Computed values

According to r2SCAN, Sr2(O2)F2 [C2/m] has a magnetic moment per atom of 0.00 μ_B/atom.

Measurements on PtO2 (P-3m1) find a band gap of 1.3 eV (film, optical). According to optB86b-vdW, platinum dioxide [R-3m, rhombohedral] has a calculated band-gap energy of 1.26 eV.

At the r2SCAN+rVV10 level, BeSiS3 [C222, orthorhombic] shows a mean atomic volume of 17.7 Å^3/atom.

At the r2SCAN level, Na3VMn6Ga2As8 [P-3m1, trigonal] shows a largest site-resolved magnetic moment of 3.94 Bohr magnetons, a net magnetization of 0.00 T, a spin polarization ratio at the Fermi energy (absolute value) of 0.00 % and an energy gain of the FM state over the most stable alternative spin configuration of -254 meV per magnetic atom.

At the HSE06 with independent particles, at long wavelengths level, Ca2La3Nb3O14 [P1, triclinic] (wavelength: 193) shows a HSE06 independent-particle refractive index in the long-wavelength limit of 2.03 and a zero-frequency IPA birefringence from the HSE06 band structure of 0.052.

According to r2SCAN, the MgGa2As2(10-14) surface [R-3m, rhombohedral] has an E_surf of 0.51 J/m^2.

At the r2SCAN level, BaMg2P2 [P-3m1, trigonal] shows a calculated EP at the smallest direct gap of 2.58 eV.

According to r2SCAN+U, Ba2MgMoO6 [Fm-3m] has a magnetic moment per atom of 0.00 μ_B/atom.

At the r2SCAN+rVV10 level, the (100) surface of InGa3Sb4 [P-43m] shows an E_surf of 0.77 J/m^2.

At the HSE06 level, TlDySe2 [R-3m, rhombohedral] (remark: 4f levels left out) shows a calculated direct band gap of 2.53 eV and a calculated electronic band gap Eg with SOC included of 1.61 eV.

According to r2SCAN, the (001) surface of MgSi4(CN2)3N4 [P2] has an E_surf of 0.91 J/m^2.

At the r2SCAN, from the Fermi surface level, KSr2Ca2Pt4Zn2P6 [P-3m1, trigonal] shows a direction-averaged plasma frequency of 4.61 eV.